Compound & Symmetry & Case & Method & Remark & Result & experiment \\
\hline
HgBaNaSb & F-43m & - & PBEsol & without LO-TO splitting & highest Γ-point phonon frequency 125 cm⁻¹ & - \\
Sc3Ga2N5 & I-4m2 & -3.6% biaxial strain in the (001) plane & r2SCAN & - & strain perpendicular to the (001) plane 4.099 % & - \\
Pb5SiC4 & Cm & - & PET-MAD-S 1.6 (machine-learned potential) & - & lowest ω_opt(Γ) (< 0 if imaginary) 16.73 cm⁻¹ & - \\
In3SrBa2Si3H3 & R3 & - & MACE-MPA-0 (machine-learned potential) & - & ΔH_f -0.36 eV/atom & - \\
GaAu3Ca2 & R-3m & in the Ca2Pd3Ga lattice & BEEF-vdW & - & theoretical band gap 0.00 eV & - \\
Sn8GaTlZn6Ba4 & I-42m & - & HSE06 & - & cell volume per atom 26.8 Å³ per atom & - \\
Ru4Gd2Ge5 & Cmcm & - & PBE+U & - & highest spin moment of any atom 6.920 μ_B & - \\
Al8Y3Ca & R3m & -2% biaxial strain parallel to (0001) & TASK & - & DOS near E_F (about ±0.4 eV) 0.446 states/eV per atom & - \\
L12 Pd3Pu & Pm-3m & - & PBEsol & not the ground state & magnetic moment 0.00 Bohr magnetons per atom & - \\
WNbTe5 & P21/m & - & LDA & - & DOS near E_F (about ±0.4 eV) 0.399 states/eV per atom & - \\
La4GePTe2 & Imma & Imma chemical order, 62% hetero-pairs & PBEsol & - & cell volume per atom 30.3 Å³ per atom & - \\
MoW3Nb & Fmm2 & under uniaxial strain of +2% in the [010] direction & r2SCAN & - & DOS near E_F (about ±0.2 eV) 0.421 states/eV per atom; uniaxial stress (tension positive) 5.867 GPa & - \\
TiP2O6F2 & P-3 & at 1 GPa & CAM-B3LYP & doubtful: the step to a band edge, which was taken from another method's bands, may not hold here & theoretical band gap 7.75 eV & - \\
FeMg2H6 & Fm-3m & [110], [001] shear strain component = +2.25% & GW (G0W0@PBE) & - & theoretical minimum vertical band gap 2.956 eV & - \\
Al5Pd3 & Pmmm & - & MACE-MPA-0 (machine-learned potential) & - & ΔH_f -0.62 eV/atom & - \\
Na2SiMoN4 & I-4 & - & r2SCAN & - & C33 115.8 GPa; C44 61.18 GPa; isotropic Poisson ratio (VRH) 0.257; longitudinal acoustic velocity (polycrystalline average) 6.579 km/s; aggregate shear-wave velocity V_S 3.761 km/s; θ_D from elastic constants 522.7 K & - \\
gamma-GaSe & R3m & - & LDA & - & cell volume per atom 24.0 Å³ per atom & GaSe (P63/mmc): volume 24.24 Å³/atom (diffraction) \\
MoV2O8 & P1 & Cm-ordered & r2SCAN & - & theoretical density 3.798 g/cm³; mean distance to the closest neighbouring atom 1.711 Å & - \\
ZnMn2TiO6 & R3 & -0.75% biaxial strain in the (0001) plane & rMS-RPBEl & - & theoretical band gap 1.26 eV & - \\
LiBa4Nb3O12 & Im-3m & - & HSE06 & - & theoretical band gap 4.06 eV & - \\
V2TiC2 & Immm & - & PBEsol & - & ΔH_f -0.71 eV/atom & - \\
ZnSnEu3Te5 & R3m & +3% (0001) biaxial strain, out-of-plane dimension fixed & PBEsol & - & mean distance to the closest neighbouring atom 3.161 Å; minimum distance from Zn to its nearest neighbors 3.000 Å; first-shell Zn bond distance (max.) 3.029 Å & - \\
SBr3 & Cm & - & HSE06+D3 & - & cell volume per atom 32.4 Å³ per atom & - \\
Na3InCl6 & R3 & - & HSE06 & - & cell volume per atom 25.5 Å³ per atom & - \\
CuAg & P21/m & +1.5% [001] uniaxial strain, lateral dimensions fixed & PBEsol & - & DOS near E_F (about ±0.2 eV) 0.308 states/eV per atom; strain energy per atom 1.731 meV per atom; uniaxial stress (tension positive) 2.803 GPa & - \\
Zn4Co5Ta & P4/mmm & - & r2SCAN & - & DOS near E_F (about ±0.2 eV) 0.794 states/eV per atom; spin polarization P close to the Fermi level -36.67 %; highest spin moment of any atom 1.715 μ_B & - \\
Al2CrTa3C2 & P3m1 & - & AM05 & - & DOS near E_F (about ±0.2 eV) 0.406 states/eV per atom & - \\
Pd2Ni5Mn & I4/mmm & in the MnNi5Cu2 lattice & PBEsol & - & magnetic moment 0.64 Bohr magnetons per atom & - \\
HgTe & P3221 & - & LAK & - & median optical excitation energy 3.388 eV & - \\
Zn2Cd2S3Se & R3m & - & Stillinger-Weber (force field) & - & C44 36.96 GPa; isotropic Poisson ratio (VRH) 0.265; longitudinal acoustic velocity (polycrystalline average) 5.084 km/s; aggregate shear-wave velocity V_S 2.875 km/s; θ_D from elastic constants 334.4 K & - \\
C16H12Te2 & P21/c & - & mBEEF & - & direction-averaged hole mass m_h (harmonic mean) 2.933 mₑ & - \\
4H-Ag & P63/mmc & +4.5% shear strain between [1-100] and [11-20] & r2SCAN & - & DOS near E_F (about ±0.2 eV) 0.264 states/eV per atom; Fermi-surface average of v_F 14.41 10⁵ m/s; strain energy per atom 2.494 meV per atom; shearing stress (τ) 1.412 GPa & - \\